Simulation summary

Within HSE06 hybrid DFT, a thin film exposing the (10-10) face of CoFe3Ta2 (roughly 12 angstroms thick, using the ordered phase's crystallographic axes, outermost iron atoms replaced by molybdenum) is found to have a calculated E_gap of 0.00 eV.
Within DD-r²SCANH, BiNSr3 (P63/mmc) is found to have a calculated max. energy gap near EF of 1.233 eV and a calculated electronic gap between occupied and empty levels of 1.233 eV. In the lab, BiNSr3 (Pm-3m) shows a band gap of 0.89 eV (powder, diffuse reflectance).
Within DFT (PBEsol), a neutral Sc-on-Pt antisite (4-fold site) in La2ScPt3Si4 (P-4m2) (30-atom cell) is found to have a density of electronic states g(E) within roughly 0.4 eV on either side of the Fermi level of 0.447 states/eV per atom.
Within r²SCAN+D3(BJ), a two-dimensional (2D) nanosheet of Cu2STe (P4mm) (4 monolayers) is found to have a density of electronic states g(E) within roughly 0.2 eV on either side of the Fermi level of 0.646 states/eV per atom.